Computed values

Sn₅SiGe₆ in P1 by r2SCAN+SOC -> DOS near EF (about ±0.4 eV) 0.076 states/eV per atom
Hf2ZrV2Se10 in C2/m, P substituting for Se (next to 2 Hf and 1 V), 10% P by r²SCAN -> DOS near EF (about ±0.4 eV) 0.361 states/eV per atom, spin polarization P close to the Fermi level 52.19 %, total spin moment ms of the cell 1.483 μB, maximum site-projected spin moment 1.501 μB
Y₄CSn₂ in I4/mmm, neutral Vac_C, 35-atom cell by r2SCAN+D3(BJ) (remark: doubtful: the moment doesn't fit the electron count, so bands are partly filled on this k-mesh) -> total spin moment ms of the cell 1.07 μB, maximum site-projected spin moment 0.070 μB
Li₂Rb₃CsSb₂ in Pm by r²SCAN -> calculated density 3.295 g/cm3, mean NN distance 3.222 Å, length of lattice vector a 6.950 Å, lattice parameter b 6.557 Å, c lattice constant 7.366 Å, cell angle beta (conventional cell) 103.8 degrees
Ni₃Nb in P6₃/mmc by r²SCAN -> average volume per atom 12 A^3/atom [expt.: Ni3Nb (Pmmn): volume = 12.44 Å³/atom (diffraction)]
Co₄ScY₃Mg₆ in Cm by SevenNet-l3i5 (machine-learned potential) -> average volume per atom 21 A^3/atom
In₄NAs₂Sb in R3m, neutral Sb_In (next to 1 As and 3 N), 32-atom cell, from the pure elements by BEEF-vdW (remark: doubtful: it includes the strain energy of another functional's geometry) -> formation energy 0.9 eV
ScHfIrCo in F-43m, (110) surface, 4.5 Å film by r2SCAN+SOC -> DOS near EF (about ±0.2 eV) 0.832 states/eV per atom, maximum site-projected spin moment 1.385 μB, maximum absolute site-resolved orbital moment m_orb 0.082 μB